Calculated properties

[DFT-PBE] palladium(II) selenide (PdSe) (P4₂/mmc): density of states within about 0.2 eV of the Fermi level = 0.241 states/eV per atom, mean Fermi velocity = 2.879 10⁵ m/s
[DFT-PBE] AlB2-type titanium diboride: volume = 9 Å³/atom [experiment: volume 8.59 Å³/atom (diffraction)]
[DFT (LDA)] CuPt-ordered InAlP₂ (R3m): volume = 22 Å³/atom
[PET-OMat-S (machine-learned potential)] cubic Laves phase YIr₂: volume = 18 Å³/atom [experiment: volume 17.58 Å³/atom (diffraction)]
[optB88-vdW] B2 MgAu (Pm-3m): density of states within about 0.2 eV of the Fermi level = 0.286 states/eV per atom, mean Fermi velocity = 13.44 10⁵ m/s, shear modulus (Hill average) = 31.02 GPa, Young's modulus (Hill average) = 83.07 GPa, elastic constant C11 = 107.5 GPa, elastic constant C12 = 75.33 GPa
[revPBE] gallium phosphide (GaP), -2.4% biaxial strain in the (001) plane: hole mass (harmonic mean over directions) = 0.227 m_e [experiment: unstrained GaP (sphalerite, F-43m): hole mass 0.67 m_e]
[TASK] NaMgAs (P4/nmm): hole mass (harmonic mean over directions) = 0.512 m_e
[PET-OMAD-S (machine-learned potential)] LaGeSi (P6₃/mmc): volume = 22 Å³/atom
[DFT-PBEsol] MgZnSe2 (P3m1): formation energy = -0.9 eV/atom
[PBE0@PBE] moissanite-6H (silicon carbide), +3% uniaxial strain along [0001]: calculated band gap = 3.4 eV [experiment: unstrained SiC (6H, P63mc): band gap 3.0 eV (298 K)]
[Stillinger-Weber (force field)] Zn₂SeTe (P4̄m2), -1.2% biaxial strain in the (001) plane: volume = 25 Å³/atom
[DFT-PBE] GaAlN2 (R3m), +1.6% biaxial strain in the (0001) plane: hole mass (harmonic mean over directions) = 0.476 m_e
[PET-OMAD-S (machine-learned potential)] SrAuSb (P6₃/mmc): volume = 27 Å³/atom [experiment: volume 27.40 Å³/atom (diffraction)]
[DFT-PBEsol] cubic potassium bismuthide (Fm3̄m), on the lattice of K3Sb: calculated smallest direct gap = 0.490 eV
[GW (G0W0 from PBEsol)] Li2ZrN2 (P-3m1), +2% uniaxial strain along [11-20]: calculated smallest direct gap = 3.394 eV
[PET-OMAD-S (machine-learned potential)] antifluorite lithium sulfide, at 15 GPa: volume = 12 Å³/atom [experiment: Li2S (Fm-3m) at ambient pressure: volume 15.62 Å³/atom (diffraction)]